DFT results

Q: What does HSE06@PBE give for Li2SbNbO6 (space group R-3) (-0.75% uniaxial strain along [0001])?
A: The theoretical smallest valence-to-conduction band gap at the same k-point is 5.232 eV.

Task: estimate the DFT-LDA result for Al2CS (space group R3m) (under biaxial strain of -2% in the (0001) plane).
Answer: theoretical smallest valence-to-conduction band gap at the same k-point 1.676 eV

In the lab, Pb2ScNbO6 (alloy, Pm-3m) shows a band gap of 3.2 eV (optical absorption edge).
Q: What does DFT (r2SCAN) give for PSN (Pb2ScNbO6) (space group Amm2)?
A: The theoretical smallest valence-to-conduction band gap at the same k-point is 3.054 eV.

Task: estimate the DFT (PBEsol) result for ordered Sc0.5In0.5N (space group R-3m) (under uniaxial strain of -4.5% in the [0001] direction, other dimensions fixed).
Answer: theoretical smallest valence-to-conduction band gap at the same k-point 2.790 eV

Task: estimate the GW (G₀W₀@PBE) result for ZrPtGe (space group F-43m).
Answer: theoretical smallest valence-to-conduction band gap at the same k-point 2.358 eV

Q: What does HSE06@PBE give for strontium magnesium tetrafluoride (SrMgF4) (space group Pmn2_1)?
A: The theoretical smallest valence-to-conduction band gap at the same k-point is 8.218 eV.

Task: estimate the PBE0@PBE result for zirconium(IV) iodide (ZrI4) (space group P-43m) (under biaxial strain of -2% in the (001) plane).
Answer: theoretical smallest valence-to-conduction band gap at the same k-point 4.566 eV

When Mg0.25Zn0.75O (alloy, P63mc) is measured, the band gap is 3.83 eV (film, optical absorption).
Task: estimate the GW (G₀W₀@PBEsol) result for ordered Mg0.25Zn0.75O (space group Cm).
Answer: theoretical smallest valence-to-conduction band gap at the same k-point 2.734 eV